Calculated properties

| Crystal | Symmetry | Case | Theory | Remark | Result | experimental value |
|---|---|---|---|---|---|---|
| rhombohedral InGaPAs | R3m | -1.5% biaxial strain in the (0001) plane | GFN1-xTB (tight binding) | - | cell volume per atom 24 Å³ per atom | - |
| PtNiGeSi | Pm | -0.5% biaxial strain in the (010) plane | DFT (PBE) | - | longest Pt bond length in the first coordination shell 2.963 Å; out-of-plane strain ε⊥ for the (010) orientation 0.619 % | - |
| BiI₃ (bismuth triiodide) | - | two-dimensional structure | DFT (PBEsol) | - | length of lattice vector a 7.576 Å; mean nearest-neighbour (NN) spacing 3.072 Å; thickness d from the bottommost to the topmost atom 3.604 Å | - |
| tetragonal HfO₂ (hafnium oxide) | P4₂/nmc | - | GW (G0W0@LDA) | - | calculated energy gap 6.5 eV | HfO2 (amorphous): band gap 5.7 eV (electron energy loss spectroscopy) |
| tetragonal lead zinc tin selenide (PbZnSnSe₄) | I4̄ | +2% uniaxial strain along [001] | DFT (r2SCAN) | - | cell volume per atom 32 Å³ per atom | - |
| MgCdSn2O6 | R3 | +3% uniaxial strain along [0001] | DFT (r2SCAN) | - | length of lattice vector a 5.363 Å; cell length c 14.86 Å; density 6.327 g/cm3; mean nearest-neighbour (NN) spacing 2.074 Å; d_min(O–first shell) 2.044 Å; longest O bond length in the first coordination shell 2.235 Å | - |
| orthorhombic indium sodium oxide (In₃Na₅O₄) | Pmm2 | +1% uniaxial strain along [010] | DFT (PBE) | - | strain energy per atom 0.127 meV/atom; σ (uniaxial, tension positive) 0.336 GPa | - |
| monoclinic AuCuPb₄Sn₄ intermetallic | C2 | +1% biaxial strain in the (001) plane | DFT (PBE) | - | DOS near EF (about ±0.2 eV) 0.484 states/eV per atom; strain energy per atom 1.083 meV/atom; average in-plane stress (σxx + σyy)/2 (tensile > 0) 0.688 GPa | - |
| tetragonal PdMg intermetallic | P4/mmm | - | DFT (r2SCAN) | - | DOS near EF (about ±0.2 eV) 0.283 states/eV per atom; average Fermi velocity 8.439 10⁵ m/s | - |
| monoclinic NaH₄GaO₄ | P2/m | - | PBE+D3(BJ) | - | density 2.995 g/cm3; mean nearest-neighbour (NN) spacing 1.211 Å; length of lattice vector a 4.641 Å; lattice parameter b 3.218 Å; cell length c 5.969 Å; β angle of the conventional unit cell 91.43 ° | - |
| Pd2InAl3 | Fmm2 | -2% biaxial strain in the (100) plane | DFT (PBE) | - | DOS near EF (about ±0.2 eV) 0.390 states/eV per atom | - |
| orthorhombic NaLiB₂F₈ | Amm2 | -1% biaxial strain in the (010) plane | DFT (PBEsol) | - | length of lattice vector a 6.523 Å; lattice parameter b 6.553 Å; cell length c 6.274 Å; density 2.521 g/cm3; mean nearest-neighbour (NN) spacing 1.533 Å; d_min(B–first shell) 1.401 Å | - |
| C54 titanium disilicide | - | - | DFT (LDA) | - | cell volume per atom 14 Å³ per atom | volume 14.14 Å³/atom (diffraction) |
| monoclinic ordered Sn₀.₂₅Ge₀.₁₂₅Si₀.₆₂₅ | Cm | - | LAK | doubtful: the gap is so narrow that the bands may be inverted | orientationally averaged effective hole mass (harmonic average) 0.195 m₀ | - |
| hexagonal MnCo intermetallic | P6̄m2 | on the lattice of TiCo | optB88-vdW | - | calculated energy gap 0.0 eV | - |
| Li3OCl | Pm-3m | - | GW (G0W0@PBE) | - | calculated energy gap 7.2 eV | - |
| triclinic Na₇LiB₄O₁₀ | P1 | - | HSE06@PBE | - | calculated energy gap 5.4 eV | - |
| trigonal molybdenum chromium nitride (Mo₇CrN₈) | P3m1 | - | SevenNet-l3i5 (machine-learned potential) | without LO-TO splitting | highest Γ-point phonon frequency 603 cm-1 | - |
| monoclinic nickel platinum silicide (Ni₃PtSi₄) | Pm | +1.2% uniaxial strain along [001] | DFT (r2SCAN) | - | cell volume per atom 13 Å³ per atom | - |
| monoclinic ordered InP₀.₅As₀.₅ | Cm | - | DFT (PBE) | - | cell volume per atom 28 Å³ per atom | - |
| wurtzite InP | P63mc | - | AM05 | doubtful: it includes the strain energy of another functional's geometry | ΔE relative to the ZB phase 5.28 meV/atom | - |
| hexagonal NaY₃S₃TeSe | P6̄ | - | PET-OMat-S (machine-learned potential) | - | formation enthalpy -1.4 eV atom⁻¹ | - |
| cubic LaCd₃ intermetallic | Fm3̄m | at 3 GPa | DFT (LDA) | - | DOS near EF (about ±0.2 eV) 0.394 states/eV per atom; average Fermi velocity 7.602 10⁵ m/s | - |
| Li6Pb5Al | P3m1 | - | PET-MAD-S 1.6 (machine-learned potential) | - | cell volume per atom 22 Å³ per atom | - |
| La2MnTiS6 | Fm-3m | - | DFT (PBE) | - | formation enthalpy -1.4 eV atom⁻¹ | - |
| tetragonal In₄P₂AsSb | P4̄m2 | - | MACE-MPA-0 (machine-learned potential) | - | formation enthalpy -0.2 eV atom⁻¹ | - |
| orthorhombic lead titanium tin oxide (Pb₂TiSnO₆) | Pmm2 | -0.5% biaxial strain in the (001) plane | SevenNet-0 (machine-learned potential) | - | strain energy per atom 0.298 meV/atom; average in-plane stress (σxx + σyy)/2 (tensile > 0) -0.609 GPa | - |
| orthorhombic WCo₃ intermetallic | Pmmm | no spin | DFT (PBEsol) | - | cell volume per atom 11 Å³ per atom | WCo3 (P63/mmc): volume 11.69 Å³/atom (diffraction) |
| hexagonal WMoSe₂Te₂ | P6̄m2 | +1.5% biaxial strain in the (0001) plane | DFT (LDA) | doubtful: the gap is so narrow that the bands may be inverted | orientationally averaged effective hole mass (harmonic average) 0.596 m₀ | - |
| orthorhombic ScTaO₄ (scandium tantalate) | Cmmm | - | hybrid DFT (HSE06) | - | calculated energy gap 4.1 eV | - |
| tetragonal yttrium indium nitride (YInN₂) | I4₁/amd | - | PET-OMat-S+D3(BJ) (machine-learned potential) | - | cell volume per atom 14 Å³ per atom | - |
| MgZnTe2 | P3m1 | - | DFT (PBEsol) | - | orientationally averaged effective hole mass (harmonic average) 0.300 m₀ | - |